Computed values

LiZrNbCu (Pmm2, no. 25)
functional: RPBE
density of states within about 0.2 eV of the Fermi level: 0.819 states/eV per atom

RuPdSi<sub>2</sub> (P2<sub>1</sub>, no. 4)
functional: DFT-HSE06
remark: doubtful: the step to a band edge, which was taken from another method's bands, may not hold here
calculated band gap: 0.0 eV

CsN3 (P4/mmm)
functional: DFT-PBEsol
elastic constant C13: 10.93 GPa
elastic constant C33: 51.71 GPa
elastic constant C44: 1.61 GPa
Poisson's ratio (Hill average): 0.365

Au<sub>4</sub>Cu<sub>5</sub>Sn<sub>3</sub> (P3m1, no. 156)
functional: DFT (LDA)
volume: 16 Å³ per atom

ordered Si<sub>0.5</sub>Ge<sub>0.25</sub>Sn<sub>0.25</sub> (P3m1, no. 156), biaxially strained by -3% in the (0001) plane
functional: DFT-r2SCAN
lowest optical phonon at the zone centre (negative if imaginary): 60.51 cm⁻¹

SrHfRu<sub>2</sub>Si<sub>2</sub> (P4mm, no. 99)
functional: MACE-MPA-0 (machine-learned potential)
formation energy: -0.6 eV per atom

Sn<sub>4</sub>Ge<sub>3</sub>C<sub>3</sub> (Imm2, no. 44)
functional: DFT-PBE
volume: 21 Å³ per atom

MnP-type FeP, biaxially strained by +1% in the (001) plane
functional: DFT-PBEsol
remark: not the ground state
lattice constant a: 5.147 Å
lattice constant b: 3.037 Å
lattice constant c: 5.659 Å
density: 6.519 g/cm³
mean distance to the nearest neighbour: 2.208 Å
shortest distance from Fe to its first shell of neighbours: 2.208 Å
observed: FeP (oP8, Pnma): a = 5.79 Å (on the paper's own axes); unstrained FeP (MnP type, Pnma): density = 6.07 g/cm³ (298 K)

Pb<sub>2</sub>Sn<sub>4</sub>SSe<sub>5</sub> (Cm, no. 8)
functional: SCAN
remark: doubtful: the gap is so narrow that the bands may be inverted
electron effective mass: 0.18 electron masses

Al1 Bi1 Zn6 (#166)
functional: PET-OMAD-S (machine-learned potential)
formation energy: 0.1 eV per atom

cubic SrRuO3 (Pm-3m)
functional: RPBE
remark: not the ground state
density of states within about 0.2 eV of the Fermi level: 0.414 states/eV per atom
spin polarisation near the Fermi level: -9.27 %
largest spin moment on one atom: 1.077 μB
observed: SrRuO3 (perovskite, Pnma): ordered moment = 1.4 μB (for Ru, neutron diffraction)

Y<sub>2</sub>Ga<sub>2</sub>AlInN<sub>6</sub> (P1, no. 1)
functional: DFT-r2SCAN
calculated band gap: 2.5 eV

ordered SnS<sub>1.75</sub>Se<sub>0.25</sub> (R3m, no. 160)
functional: RPBE
calculated smallest direct gap: 1.044 eV

Sc2TaNbN4 (P3m1), +2.4% biaxial strain in the (11-20) plane, other dimensions held
functional: DFT-PBE
calculated band gap: 0.0 eV

MgZnSnO<sub>4</sub> (Imma, no. 74), under 6 GPa pressure
functional: DFT-PBEsol
lattice constant a: 5.969 Å
lattice constant b: 6.180 Å
lattice constant c: 8.579 Å
density: 5.717 g/cm³
mean distance to the nearest neighbour: 1.994 Å
shortest distance from Zn to its first shell of neighbours: 2.083 Å

AsTe (P6<sub>3</sub>/mmc, no. 194), starting prototype: wurtzite
functional: DFT-r2SCAN
mean Fermi velocity: 5.840 10⁵ m/s
energy relative to the rocksalt structure: 199.1 meV/atom

Zr<sub>2</sub>CN (Imma, no. 74)
functional: DFT-PBEsol
density of states within about 0.4 eV of the Fermi level: 0.247 states/eV per atom
energy relative to the R-3m order: -1.443 meV/atom

La4N2Se3 (Pnnm), on the lattice of La4N2S3
functional: HSE06@PBE
calculated band gap: 1.9 eV

HfCrN<sub>2</sub> (P-6m2, no. 187)
functional: WC
remark: doubtful
density of states within about 0.2 eV of the Fermi level: 0.397 states/eV per atom

WAsBr, nanosheet, under an in-plane biaxial strain of +2%
functional: DFT-PBEsol
lowest optical phonon at the zone centre (negative if imaginary): 141.0 cm⁻¹

Mn<sub>3</sub>Al (I4/mmm, no. 139), biaxially strained by -2% in the (001) plane
functional: optB86b-vdW
magnetic moment: 0.4 μB per atom

ZrNbN<sub>2</sub> (P4/mmm, no. 123), under uniaxial strain of -1% in the [001] direction
functional: DFT-PBEsol
volume: 11 Å³ per atom

Ta3SbO10 (P4mm), at 9 GPa
functional: HSE06@PBE
calculated band gap: 3.6 eV

MnAsS (Pnma, no. 62)
functional: DFT-PBE
remark: not the ground state
formation energy: -0.3 eV per atom

GePtS<sub>2</sub>Se<sub>2</sub> (P3m1, no. 156)
functional: PBE+D3(BJ)
density of states within about 0.4 eV of the Fermi level: 0.184 states/eV per atom

Zn<sub>4</sub>Se<sub>2</sub>TeS (Fmm2, no. 42)
functional: SevenNet-0 (machine-learned potential)
volume: 24 Å³ per atom

Ba5V4AgO15 (R-3m)
functional: PBE+U
magnetic moment: 0.0 μB per atom

Sr<sub>2</sub>LaTaAs<sub>4</sub> (C2/m, no. 12)
functional: DFT-PBE
formation energy: -1.0 eV per atom

GeBi3GaTe7 (P3m1)
functional: DFT-PBEsol
density of states within about 0.4 eV of the Fermi level: 0.297 states/eV per atom

rock-salt ZnTe
functional: DFT-PBE
remark: without LO-TO splitting
highest zone-center phonon: 62 cm⁻¹
observed: ZnTe (F-43m): highest zone-centre phonon = 176.8 cm⁻¹ (inelastic neutron scattering at room temperature)

ScIn<sub>2</sub>GaO<sub>6</sub> (R3, no. 146), (0001) plane strained biaxially by +2%, remaining dimensions unchanged
functional: DFT (LDA)
electron effective mass: 0.26 electron masses

Ba<sub>2</sub>ZrTiO<sub>6</sub> (Fm-3m, no. 225), (001) plane strained biaxially by +2%, remaining dimensions unchanged
functional: rigid-ion Morse (force field)
lowest optical phonon at the zone centre (negative if imaginary): 112.6 cm⁻¹